DFT results

DFT-PBE run on SnO2 (P3221) finished: calculated density = 4.520 g/cc, average nearest-neighbor distance = 1.968 Å, lattice parameter along the a axis = 5.482 Å, unit-cell parameter c = 6.383 Å, mean bond length between the Sn site and its 4 nearest neighbours = 1.972 Å; vs observed: SnO2 (tetragonal, P42/mnm): density = 7 g/cm³
DFT-PBE run on tetragonal NaLaTi2O6 (P4/mmm, No. 123) (remark: doubtful) finished: hole effective mass mh* harmonically averaged over directions = 1.436 m_e
PBE+U run on orthorhombic NaFe5F12 (Cmmm, No. 65) finished: lattice parameter along the a axis = 6.826 Å, b = 6.913 Å, unit-cell parameter c = 9.821 Å
SevenNet-0 (machine-learned potential) run on YIn2GaO6 (R3) (remark: without LO-TO splitting) finished: highest-frequency Γ mode without LO–TO splitting = 580 cm-1
DFT-PBE run on monoclinic TiPt2NiSi4 (Pm, No. 6) finished: N(E) within ~0.2 eV of EF = 0.569 states/eV per atom
DFT (LDA) run on wurtzite CdTe (P63mc) finished: lowest optical phonon frequency at Γ (imaginary shown as negative) = 29.20 cm-1
TPSS run on orthorhombic Ti3VO8 (Cmmm, No. 65) finished: magnetization M = 0.1 μB per atom
DFT-PBE run on TaCo2 (Fd-3m) finished: calculated bandgap energy = 0.0 eV
DFT (LDA) run on cubic Ti3SnC4 (P-43m, No. 215) finished: cell volume per atom = 13 Å^3/atom
DFT (LDA) run on Sb4S3Te3 (Immm), at 8 GPa finished: calculated bandgap energy = 0.0 eV
DFT-PBEsol run on GeSi7 (Amm2), at 1.5 GPa (remark: without LO-TO splitting) finished: highest-frequency Γ mode without LO–TO splitting = 508 cm-1
GFN1-xTB (tight binding) run on hcp Ti finished: cell volume per atom = 18 Å^3/atom; vs observed: volume = 17.66 Å³/atom (diffraction)
DFT-PBEsol run on orthorhombic ordered Cd0.5Zn0.5Ge2O5 (Amm2, No. 38) finished: me* = 0.21 m_e
PET-OMat-S (machine-learned potential) run on orthorhombic BeS2 (Cccm, No. 66), +3% (001) biaxial strain finished: E(ε) − E(0) = 12.91 meV/atom, direction-averaged in-plane stress σip (positive for tension) = 3.067 GPa
DFT-PBE run on tetragonal Y2Sc2BN5 (I4/mmm, No. 139) finished: calculated density = 4.627 g/cc, average nearest-neighbor distance = 1.939 Å, lattice parameter along the a axis = 3.431 Å, unit-cell parameter c = 21.25 Å, mean bond length between the B site and its 6 nearest neighbours = 2.114 Å
DFT-PBE run on Al2AsSb (R3m), +1.5% biaxial strain in the (0001) plane finished: lattice strain perpendicular to the (0001) planes = -0.721 %
PBE+D3(BJ) run on Na2CaH2Cl2 (P4/mmm) (remark: without LO-TO splitting) finished: highest-frequency Γ mode without LO–TO splitting = 1546 cm-1
GW (G0W0@PBE) run on trigonal ordered Mg0.25Zn0.75O (P3m1, No. 156), uniaxial [0001] strain of +2% finished: calculated Eg (direct) = 2.460 eV; vs observed: Mg0.25Zn0.75O (alloy, wurtzite, P63mc): band gap = 3.8 eV (film, 300 K, optical absorption)
PBE0@PBE run on orthorhombic SrF2 (Pnma, No. 62) finished: calculated Eg (direct) = 9.892 eV
optB86b-vdW run on trigonal Cd2AsCl (P3m1, No. 156), (0001) plane strained biaxially by +2%, remaining dimensions unchanged finished: calculated bandgap energy = 0.0 eV
EAM (force field) run on AgPt3 (Pm-3m), on the lattice of CuPt3 finished: B0 = 352 GPa
DFT-r2SCAN run on orthorhombic MoSnS4 (Cmmm, No. 65) finished: cell volume per atom = 21 Å^3/atom
PBE+D3(BJ) run on Bi3InS3Se3 (R3m), +2% biaxial strain in the (001) plane finished: cell volume per atom = 26 Å^3/atom
optB88-vdW run on triclinic Hf2ZrSi3N8 (P1, No. 1), +1% (010) biaxial strain finished: hole effective mass mh* harmonically averaged over directions = 1.364 m_e
DFT-PBEsol run on cubic ordered Ba0.5Sr0.5NbO3 (Fm-3m, No. 225), -2.25% (001) biaxial strain finished: calculated bandgap energy = 0.0 eV
DFT-r2SCAN run on tetragonal Cs2SiCl2F4 (I4/mmm, No. 139) finished: me* = 0.51 m_e
DFT (LDA) run on tetragonal ordered W0.75Mo0.25O3 (I4mm, No. 107), uniaxial [110] strain of +1% finished: E(ε) − E(0) = 0.862 meV/atom, uniaxial tensile stress (negative in compression) = 2.179 GPa
DFT-r2SCAN run on AlBNP (P3m1), +2% biaxial strain in the (0001) plane, other dimensions held finished: calculated bandgap energy = 1.4 eV
DFT-PBE run on RuWN2 (P3m1) finished: cell volume per atom = 12 Å^3/atom
DFT-r2SCAN run on monoclinic ordered Ga0.5In0.5As0.25Sb0.75 (Pm, No. 6) (remark: doubtful: it includes the strain energy of another functional's geometry) finished: heat of formation = -0.2 eV atom⁻¹
DFT-PBE run on monoclinic BaSnS2 (P21/c, No. 14) finished: hole effective mass mh* harmonically averaged over directions = 0.415 m_e
DFT (LDA) run on rocksalt InN finished: cell volume per atom = 12 Å^3/atom; vs observed: InN (P63mc): volume = 15.39 Å³/atom (diffraction)